{"compound": "AgCu₃O₂", "space_group": "Cmce", "system": "temperature: 300", "method": "r2SCAN+U", "phonon thermal conductivity in the c direction at 300 K from the BTE with r2SCAN+U force constants [W/(m K)]": 1.28}
{"compound": "Al₃CuRh", "space_group": "P3m1", "method": "r2SCAN", "theoretical density [g cm⁻³]": 5.47, "energy above the lowest-energy combination of other phases [meV atom⁻¹]": 11, "crystal binding energy relative to isolated atoms [eV/atom]": 4.65, "DOS at E_F [per eV per atom]": 0.21}
{"compound": "In₂PtSe₄", "space_group": "I4/m", "method": "r2SCAN+rVV10", "formation energy per atom [eV/atom]": -0.6}
{"compound": "InMg₂SbSe₂", "space_group": "Imm2", "method": "r2SCAN", "formation energy per atom [eV/atom]": -0.9}
{"compound": "Al₄Fe₁₇Ga₄V₇", "space_group": "I4/mmm", "method": "r2SCAN", "shear modulus [GPa]": 97, "elastic modulus [GPa]": 241}
{"compound": "Cs₃O₄Ta", "space_group": "P4̄3m", "method": "PBE0", "calculated minimum direct band gap [eV]": 4.36, "theoretical density [g cm⁻³]": 4.82}
{"compound": "BiSc₂Se", "space_group": "P6₃/mmc", "method": "r2SCAN", "electrical resistivity of a square nanowire 8 nm wide at 300 K (r2SCAN) [μΩ·cm]": 49.6}
{"compound": "zirconium molybdate", "space_group": "C2/m", "method": "r2SCAN+rVV10", "shear modulus [GPa]": 28, "elastic modulus [GPa]": 64}
{"compound": "BaO₆Sn₂W", "space_group": "R3̄", "method": "r2SCAN", "theoretical density [g cm⁻³]": 6.65, "crystal binding energy relative to isolated atoms [eV/atom]": 5.39}
{"compound": "hexagonal antiperovskite Ba₃NSb", "system": "temperature: 600, bands: hse06, carriers: holes, doping: 19", "method": "AMSET without the carriers' screening of phonons (r2SCAN's bands fitted to HSE06's, with spin-orbit coupling)", "μ_p at 600 K from AMSET [cm² V⁻¹ s⁻¹]": 22, "hole drift mobility along the second-best axis at T = 600 K from AMSET [cm² V⁻¹ s⁻¹]": 19, "Fröhlich scattering fraction for holes in the impurity-free crystal at 600 K [%]": 99, "1/τ_POP (holes, pure crystal, 600 K) [per ps]": 205.7, "μ_h (p = 10¹⁹ cm⁻³, 600 K, AMSET) [cm² V⁻¹ s⁻¹]": 20, "AMSET electrical conductivity at 600 K for a hole concentration of 10¹⁹ cm⁻³ [S/cm]": 31}
{"compound": "BaIn2Bi", "space_group": "Cmcm", "method": "r2SCAN+rVV10", "formation energy per atom [eV/atom]": -0.6}
{"compound": "(0001) zirconium diselenide surface", "space_group": "R3̄m", "method": "r2SCAN+D4", "ionization potential [eV]": 6.0, "experimental value": "ZrSe2 (P-3m1): ionisation energy = 6.12 eV (single crystal, (001) face, photoemission)"}
{"compound": "Ca₃Cr₂O₁₂Si₃ garnet", "method": "r2SCAN", "negative of the reaction energy with ice [eV per molecule]": 0.00, "first-step mass uptake from ice [%]": 0.00}
{"compound": "HgW2Se4", "space_group": "P-3m1", "system": "temperature: 600, bands: hse06, carriers: electrons, doping: 19", "method": "strained cells' stresses (r2SCAN+rVV10)", "P-wave modulus (AMSET input) [GPa]": 81}
{"compound": "selenium dioxide", "space_group": "P4₁2₁2", "method": "r2SCAN+rVV10", "volume per atom [Å³/atom]": 14, "experimental value": "SeO2 (P42/mbc): volume = 14.75 Å³/atom (286 K, diffraction)"}
{"compound": "pentaniobium trisilicide", "space_group": "I4/mcm", "method": "r2SCAN", "formation energy per atom [eV/atom]": -0.7, "experimental value": "formation enthalpy = -451.87 kJ/mol (298 K)"}
{"compound": "GeNd₂Se", "space_group": "P4/mmm", "method": "r2SCAN", "λ⟨ω²⟩ [meV²]": 43, "logarithmic moment ω_log of the Eliashberg spectral function at the r2SCAN level [meV]": 15.3}
{"compound": "Cd₂S₃Zn", "space_group": "Imm2", "method": "HSE06", "calculated minimum direct band gap [eV]": 2.37}
{"compound": "TiSnO3", "space_group": "P-31c", "method": "r2SCAN", "incompressibility [GPa]": 32, "experimental value": "TiSnO3 (R-3): bulk modulus = 23 GPa (synchrotron powder diffraction in a diamond anvil cell to 19 GPa)"}
{"compound": "O₁₂Si₂W₃", "space_group": "C2/c", "system": "temperature: 300", "method": "r2SCAN+U", "r2SCAN+U BTE 4ph share of heat-carrying phonon scattering at T = 300 K [%]": 29.3, "phonon mean free path at 50% cumulative lattice thermal conductivity at 300 K (BTE, r2SCAN+U) [nm]": 4.8}
{"compound": "Ge₂SbScSe₅", "space_group": "P3m1", "method": "r2SCAN+rVV10", "theoretical density [g cm⁻³]": 5.46, "energy above the lowest-energy combination of other phases [meV atom⁻¹]": 61, "crystal binding energy relative to isolated atoms [eV/atom]": 3.86}
{"compound": "Ba₃GaN₃", "space_group": "P6₃/m", "system": "temperature: 300", "method": "Boltzmann equation in r2SCAN", "orientation-averaged phonon thermal conductivity at 300 K from r²SCAN Boltzmann transport calculations [W/(m K)]": 2.30, "κ_lat along the lowest-conductivity axis (T = 300 K, BTE, r²SCAN) [W/(m K)]": 1.82, "κ_ph anisotropy ratio (max/min, 300 K, r2SCAN-BTE)": 1.79, "average phonon linewidth-to-frequency ratio at 300 K from the Boltzmann transport equation with r2SCAN [%]": 3.22, "fractional contribution of intermode tunnelling to κ_ph at T = 300 K from the phonon Boltzmann equation in r2SCAN [%]": 9.84}
{"compound": "cadmium titanate", "space_group": "R3c", "method": "r2SCANh, of the electrons alone, at long wavelengths", "birefringence Δn": 0.151, "index of refraction (n)": 2.298}
{"compound": "AuSi2P3", "space_group": "Cc", "system": "temperature: 600, bands: hse06, carriers: electrons, doping: 19", "method": "strained cells' levels (r2SCAN, without spin-orbit coupling)", "conduction-band deformation potential [eV]": 2.4}
{"compound": "O₉P₂Sb₂Tl₂", "space_group": "P2₁2₁2", "method": "r2SCAN", "formation energy per atom [eV/atom]": -1.8}
{"compound": "nickel dioxide", "space_group": "Fd3̄m", "system": "temperature: 300, grain: 50", "method": "Boltzmann equation in PET-MAD, on a structure that the potential relaxed and DFT didn't", "mean LTC in 50 nm grains at 300 K from Boltzmann transport calculations using a machine-learned force field [W/(m K)]": 22.94}
{"compound": "Ca5YPbCBiO", "space_group": "Pmmm", "system": "(100) surface", "method": "r2SCAN", "surface energy γ [J/m2]": 1.0}
{"compound": "Bi₁₂Cs₄Ga₄SnZn₆", "space_group": "I4̄3m", "system": "temperature: 600, bands: hse06, doping: 19", "method": "Boltzmann transport at a constant relaxation time (r2SCAN's bands fitted to HSE06's, with spin-orbit coupling)", "p-type Seebeck coefficient S (10¹⁹ cm⁻³, 600 K, CRTA) [μV K⁻¹]": 280, "hole inertial (conductivity) effective mass at 600 K for p = 10¹⁹ cm⁻³ [mₑ]": 0.53, "N_v*K* for 10¹⁹ holes/cm³ at T = 600 K": 1.4, "(S²σ)_max for hole doping (CRTA, τ = 10 fs, T = 600 K) [μW/(cm K²)]": 14.6, "(S²σ)_max for hole doping along the highest-PF axis (CRTA, τ = 10 fs, T = 600 K) [μW/(cm K²)]": 14.6, "peak σS² along the most favourable axis relative to σS² along the least favourable axis at equal p-type doping (600 K)": 1.0}
{"compound": "V2H", "space_group": "C2/m", "method": "r2SCAN", "calculated bandgap [eV]": 0.0, "experimental value": "VH0.5 (alloy): band gap = 0 eV (a metal, no gap)"}
{"compound": "Co₄HfSc", "space_group": "F4̄3m", "method": "r2SCAN, at 300 K with vibrations", "mean atomic volume at T = 300 K (r²SCAN, lattice vibrations included) [Å³/atom]": 13.74}
{"compound": "Zn2BeO3", "space_group": "Cmc21", "system": "temperature: 300", "method": "Boltzmann equation in r2SCAN", "orientation-averaged phonon thermal conductivity at 300 K from r²SCAN Boltzmann transport calculations [W/(m K)]": 20.47, "lattice thermal conductivity along the least conductive direction at 300 K (r2SCAN) [W/(m K)]": 18.6, "κ_ph anisotropy ratio (max/min, 300 K, r2SCAN-BTE)": 1.18, "average phonon linewidth-to-frequency ratio at 300 K from the Boltzmann transport equation with r2SCAN [%]": 0.96, "fractional contribution of intermode tunnelling to κ_ph at T = 300 K from the phonon Boltzmann equation in r2SCAN [%]": 1.13}
{"compound": "ThSnN", "space_group": "P4/nmm", "method": "r2SCAN+rVV10, harmonic", "lowest Γ-point optical phonon frequency (r2SCAN, negative if imaginary) [1/cm]": 38, "highest optical phonon frequency at the Gamma point calculated with r2SCAN without LO/TO splitting [1/cm]": 546, "ω_min at cell-doubling q-points (r2SCAN, negative if imaginary) [1/cm]": 21, "largest-magnitude imaginary frequency in the r2SCAN phonon spectrum (shown as negative, 0 if none) [1/cm]": 0, "highest phonon frequency calculated with r2SCAN [1/cm]": 659, "mean vibrational frequency from the r²SCAN functional [1/cm]": 222}